DFT results

A (001)-oriented surface of Mo2CsAs2 (space group I4/mmm, no. 139) (alternative termination) was studied in r2SCAN+rVV10, where its surface energy equals 1.0 J/m².

Within HSE, CdHg2MgS4 (space group P-4m2, no. 115) is found to have a calculated band gap of 1.1 eV.

OsLa2Ge2 (space group Cmcm, no. 63) was studied in r2SCAN+rVV10, where its volume equals 24 Å³ per atom.

TlLiSO4 (space group P6_3, no. 173) was studied in r2SCAN+rVV10, where its volume equals 15 Å³ per atom.

Within r2SCAN+rVV10, a (001)-oriented surface of WOSe3 (space group P2/c, no. 13) is found to have a surface energy of 0.2 J/m².

Within r²SCAN, ThCr2Si2-type Ni2PrAs2 (space group I4/mmm, no. 139) is found to have a density of 8.06 g/cm³, an energy above competing phases of 22 meV/atom and a states at Fermi level of 0.39 per eV per atom.

Within r2SCAN+rVV10, a (10-10)-oriented surface of Zr2N2Se (space group P6_3/mmc, no. 194) is found to have an ionization energy of 5.6 eV.

Within GGA-PBE, LaSb2 (space group I4/mmm) is found to have a formation energy of -0.7 eV per atom. When LaSb2 (Cmce) is measured, the formation enthalpy is -276 kJ/mol (300 K, direct-reaction isoperibol calorimetry).

Ru: the Ru(0001) surface with 2 Cl and 1 Cu added, and 1 Ru removed, structure 3ee14e was studied in PBEsol, where its energy from the start equals -0.35 eV.

Within RPBE, the (001) surface of TmRuSi (space group P4/nmm) is found to have an adsorption energy of whole N2 in RPBE of -0.34 eV.

Within learned potential, on a structure that it relaxed and DFT didn't, a (10-12)-oriented surface of NiNdSb (space group P6_3/mmc, no. 194) is found to have an adsorption energy of H by a learned potential, which relaxed the structure of -1.07 eV, an adsorption energy of CH3 by a learned potential, which relaxed the structure of -0.30 eV and an adsorption energy of H less that of CH3 by a learned potential, which relaxed the structure of -0.77 eV.

LaRh3B (space group Pm-3m) was studied in r²SCAN (remark: the magnetic order is undecided), where its magnetic moment equals 0.1 μB per atom.

A (001)-oriented surface of Sc5C2O3 (space group I4/mmm, no. 139) was studied in r²SCAN, where its surface energy equals 0.9 J/m².

Within r2SCAN, ZnTe–CdTe alloy (10% CdTe) doped with P to 10^17.05 cm⁻³, grown at 750 °C, anion share 0.4 and a hydrogen partial pressure of 10^0 bar, with a post-growth anneal at 400 °C (remark: an upper limit) is found to have a log10 of the compensating charge per cm³ of 12.

KVO3 (space group Pbcm) was studied in r²SCAN, where its volume equals 16 Å³ per atom. Measurements on it find a volume of 15.87 Å³/atom (diffraction).

Within r2SCAN+rVV10, CsTlGe2Cl6 (space group R3) is found to have a calculated band gap of 3.2 eV.